Simulation summary

monoclinic indium(II) selenide, two-dimensional (2D) nanosheet, 2 layers / PBE+D3 / calculated lowest direct bandgap: 1.679 eV [observed: bulk InSe (layered): smallest direct gap = 1.42 eV (optical)]
ordered Mg0.75Zn0.25O in Pm-3m, cubic / r2SCAN / θD from the mean sound velocity: 804.2 K
SnAsSe3 in R-3, rhombohedral, two-dimensional (2D) nanosheet, 1 layer / rev-vdW-DF2 / valence band maximum below the vacuum level: 5.46 eV
HfRu in Cmmm, orthorhombic, Ag on the Ru site (Ag_Ru), under -2% of biaxial strain in the (110) plane, 1 in 16 / r2SCAN / electronic DOS in a window of about ±0.4 eV centered on the Fermi energy: 0.306 states/eV per atom
CrMnTe2 in P-3m1, trigonal / PBE / electronic DOS in a window of about ±0.2 eV centered on the Fermi energy: 0.600 states/eV per atom / Fermi-surface average of vF: 3.521 10⁵ m/s / spin polarization ratio near the Fermi energy: 9.03 % / maximum site-projected spin moment: 3.891 μ_B
hcp Cu in P63/mmc, (11-20) surface, 6.4 Å film / PBE / vacuum work function: 4.45 eV [observed: Cu (Fm-3m): work function = 4.8 eV (surface before alkali metal deposition)]
PdSe2 (palladium diselenide) in Pa-3, cubic, (1 1 0) surface, 8.8 Å film / PBE / surface energy: 0.47 J m⁻²
ZrTiGeSi3 in C2, monoclinic, (1 0 0) surface, 10.9 Å film / r2SCAN / vacuum work function: 4.02 eV
CdCl2 in P-4m2, Cu substituting for Cd, 1 in 8 / HSE06 (remark: doubtful) / calculated largest energy gap near the Fermi level: 2.491 eV [observed: undoped CdCl2 (R-3m): band gap = 6.4 eV (single crystal, near-normal-incidence reflectance)]
Ti2NbAl3 in P-3m1, trigonal / PBEsol / elastic tensor component C33: 285.9 GPa / elastic tensor component C44: 43.48 GPa
MgSiO3 in C2/m, (100) surface, 6.3 Å film / PBE / E_vac − E_CBM: 2.90 eV
Ba2ScTaO6 in Amm2, orthorhombic, Cl on the O site (Cl_O) (next to 2 Ta), 1 in 18 / PBE / substitutional energy: 3.32 eV